Formula; Space group; System; Functional; Result; experiment
triclinic ordered Al0.5In0.5GaS2Se; P1; uniaxial strain ∥ [010]: +1.6%; HSE; "computed smallest direct gap 1.792 eV; energy relative to the unstrained cell 0.817 meV/atom; uniaxial stress, positive in tension 0.664 GPa"; -
orthorhombic ordered Hg0.2Zn0.8Se0.8Te0.2; Imm2; -; DFT-LDA; computed smallest direct gap 0.423 eV; -
LiSr2AgO4; P4/mmm; -; HSE; computed smallest direct gap 2.441 eV; -
hexagonal HfSiC2; P63mc; -; GGA-PBEsol; computed smallest direct gap 1.012 eV; -
monoclinic Ca4PCl5; C2/m; uniaxial strain ∥ [100]: +1%; DD-PBE0; computed smallest direct gap 3.924 eV; -
rhombohedral In2Al5P3As4; R3m; -; HSE; computed smallest direct gap 2.302 eV; -
rhombohedral Pb3SnS4; R-3m; (0001) biaxial strain, ε = +2.4%; HISS; "computed smallest direct gap 0.747 eV; energy relative to the unstrained cell 8.344 meV/atom; mean in-plane stress, positive in tension 2.110 GPa"; -
rhombohedral Li7TaO6; R3; (11-20) biaxial strain, ε = -1.5%; HSE; computed smallest direct gap 6.366 eV; -
tetragonal Bi2OS2; P4/nmm; -; HSE06+D3(BJ); computed smallest direct gap 1.384 eV; band gap = 0.99 eV (tetragonal layered, CeOBiS2 type, powder, diffuse reflectance)
Ca4MgTe5; Immm; +1% biaxial strain in the (001) plane; mBJ; computed smallest direct gap 2.438 eV; -
TeBr3; Cm; at 1.5 GPa; DFT-LDA; computed smallest direct gap 1.989 eV; -
rhombohedral SrMg2P2O8; R-3; -; HSE; computed smallest direct gap 7.429 eV; -